DFT results

HSE06 hybrid DFT run on Ca4Zr3O10 (I4/mmm, no. 139) finished: volume = 14.0 Å³ per atom
r²SCAN+rVV10 run on lithium niobate-type magnesium titanium trioxide, +1% (0001) biaxial strain finished: volume = 10.2 Å³ per atom; vs experiment: unstrained MgTiO3 (R-3): volume 10.26 Å³/atom (diffraction)